Calculated properties

r2SCAN run on AuLaSi₂ (R-3m) finished: volume = 21 Å³/atom
OFR2 run on WV (Cmme) finished: volume = 14 Å³/atom
PET-OMat-S (machine-learned potential) run on beta-NaS finished: volume = 23 Å³/atom [measured: NaS (R-3m): volume = 26.23 Å³/atom (diffraction)]
r2SCAN run on SnZn₂O₄ (I-42d) finished: volume = 13 Å³/atom
OFR2 run on Hf₂MoC₃ (P3m1) finished: volume = 15 Å³/atom
PBEsol0 run on K₆O₂S (P-31m), pressurized to 3 GPa finished: volume = 26 Å³/atom
rigid-ion Morse (force field) run on Cu2O (Pn-3m), +2% biaxial strain in the (110) plane finished: volume = 13 Å³/atom [measured: unstrained Cu2O (Pn-3m): volume = 12.97 Å³/atom (diffraction)]
HSE06 run on AgCuTi₄Zr₆ (I4/mmm) finished: volume = 20 Å³/atom
SevenNet-l3i5 (machine-learned potential) run on InSr₃O (Pm-3m), +1% biaxial strain parallel to (001) finished: volume = 29 Å³/atom
vdW-DF-cx run on AlGaTaTi (Pmmm) finished: volume = 16 Å³/atom
HISS run on GaNb₂C MAX phase finished: volume = 14 Å³/atom
BLYP run on CdTi₄C₂P (P-6m2) finished: volume = 15 Å³/atom
LDA run on InCu₂ (Cmcm) finished: volume = 14 Å³/atom
r2SCAN run on VYOSe₂ (C2/m), pressurized to 2.5 GPa finished: volume = 18 Å³/atom
r2SCAN run on AgBC₄N₄ (P-43m) finished: volume = 19 Å³/atom
SOGGA run on SnTiSr₂O₆ (C2/m) finished: volume = 12 Å³/atom
r2SCAN run on ZnCu₆Pt (P4/mmm) finished: volume = 12 Å³/atom
PBEsol run on AlInHg₂I₄ (P1), +2.25% biaxial strain parallel to (001) finished: volume = 38 Å³/atom
PET-OMat-S (machine-learned potential) run on bilayer nickelate Ni₂La₃O₆ finished: volume = 14 Å³/atom [measured: volume = 13.83 Å³/atom (298 K, diffraction)]
PBEsol run on AlNiGe (F-43m), pressurized to 4 GPa finished: volume = 14 Å³/atom
r2SCAN+D4 run on CdSiN2 (I-42d), at 2 GPa finished: volume = 12 Å³/atom
PBEsol run on HgLaMg₂P₃ (P6₃/mmc), -1.2% [11-20] uniaxial strain finished: volume = 23 Å³/atom
HSEsol run on In₂Ni₉Sb (P-3m1) (remark: doubtful) finished: volume = 12 Å³/atom
HSE06 run on CaMgIn2 (Fm-3m) finished: volume = 26 Å³/atom